La$_2$O$_2$Te (space group I4/mmm), structure from r2SCAN relaxation by r2SCAN with spin-orbit coupling -> computed electronic band gap 2.28 eV
alpha-Sn (space group Fd-3m) by vdW-DF2 -> bulk elastic modulus 27 GPa; vs measured: bulk modulus 43 GPa (diamond cubic (alpha))
ottemannite S$_3$Sn$_2$ (space group Pnma) by vdW-DF3-opt2 -> a-axis length 8.833 Å, b 3.798 Å, lattice constant c 13.962 Å; vs measured: a = 8.878, b = 3.751, c = 14.02 Å (diffraction, on the paper's own axes)
B1 ClRb by vdW-DF3-opt2 -> aggregate shear modulus 8.85 GPa, Young's modulus (isotropic average) 22.8 GPa, Poisson coefficient ν in the isotropic approximation 0.291, elastic stiffness constant C$_{11}$ 45.9 GPa, elastic stiffness constant C$_{12}$ 4.3 GPa, elastic stiffness constant C$_{13}$ 4.3 GPa; vs measured: shear modulus 7.64 GPa (rock salt, 300 K, Hill average of single-crystal elastic constants, ultrasonic pulse), Young's modulus 21 GPa (cubic, polycrystal, 293 K), Poisson's ratio 0.3 (polycrystal, 298 K), C11 37.2 GPa (single crystal, ultrasonic), C12 6.153 GPa (NaCl type, single crystal, 298 K, adiabatic)
ClHg (space group I4/mmm) by r2SCAN+rVV10 (remark: the highest of several in any direction) -> ν$_{LO}$(Γ) 276 1/cm
Ca2Ge (space group Pnma) by BLYP -> computed electronic band gap 0.53 eV
D022 VAl3 (space group I4/mmm) by vdW-DF2 -> enthalpy of formation -0.30 eV per atom; vs measured: formation enthalpy -0.288 eV per atom (at 298 K, by calorimetry)
6H-perovskite Ba$_3$MgO$_9$Sb$_2$ by r2SCAN, corrected for spin-orbit coupling -> enthalpy of formation -2.53 eV per atom
α-Fe2O3 (space group R-3c) by BLYP -> spin contribution to the Fe magnetic moment 3.32 μB; vs measured: ordered moment 4.9 μB (α, for Fe)
NNaO$_2$ (space group Imm2) by GGA-PBE -> highest zone-centre mode frequency (LO/TO splitting included) 1324 1/cm
BeTe (space group F$\bar{4}$3m), geometry optimized at the r²SCAN+rVV10 level by r²SCAN (remark: of the electrons alone, at long wavelengths) -> index of refraction (n) 2.63, linear birefringence 0.000; vs measured: refractive index 2.65 (at 589 nm)
In$_2$Na$_2$S$_6$Si (space group Cc) by r2SCAN+rVV10 -> atomization energy per atom 3.82 eV per atom